First-principles data

According to PET-OMat-S (machine-learned potential), NbCoAl (Amm2) (-0.5% uniaxial strain along [010]) has a V/N of 14.1 Å³/atom.

At the PBEsol level, CuAgHf4 (C2/m) (-1% [001] uniaxial strain) shows a V/N of 18.9 Å³/atom.

According to r2SCAN, Sn4SiGe5 (Imm2) (+1.5% uniaxial strain along [010]) has a cell parameter a of 4.239 Å, a b of 4.314 Å, a lattice constant c of 30.05 Å, a crystal density of 5.234 g cm⁻³, an average nearest-neighbor distance of 2.575 Å and a d_min(Sn–first shell) of 2.603 Å.

According to r2SCAN, hcp Ir (P63/mmc) (at 10 gigapascals) has a V/N of 14.0 Å³/atom. As measured, Ir (Fm-3m) at ambient pressure has a volume of 14.15 Å³/atom (diffraction).

At the HSEsol level, TiSnO2Se (Pmm2) shows a computed bandgap of 0.00 eV.

According to PBE+D3(BJ), VOF3 (Pnc2) (+0.75% biaxial strain in the (100) plane) has a V/N of 14.0 Å³/atom. In the lab, unstrained VOF3 (P21/c) shows a volume of 13.02 Å³/atom (183 K, diffraction).

At the PBE level, FeMn (P4/mmm) (-4.5% biaxial strain parallel to (100), zero out-of-plane strain) (remark: doubtful) shows a density of states N(E) averaged over approximately EF ± 0.2 eV of 1.399 states/eV per atom, a mean carrier speed at the Fermi energy of 3.389 10⁵ m/s, an E_strained − E_unstrained of 106.1 meV/atom and an average in-plane stress (tensile positive) of -40.31 GPa.

According to PBE, Al2Mo3Nb3 (Pmm2) has a V/N of 16.5 Å³/atom.